LaOH (P4/nmm): calculated and measured properties

### Lattice constant a
| source | value | notes |
|---|---|---|
| PBE | 8.095 Å | calculated |
| lab | 8.076 Å | synchrotron X-ray powder diffraction |

### Lattice constant c
| source | value | notes |
|---|---|---|
| PBE | 5.725 Å | calculated |
| lab | 5.726 Å | synchrotron X-ray powder diffraction |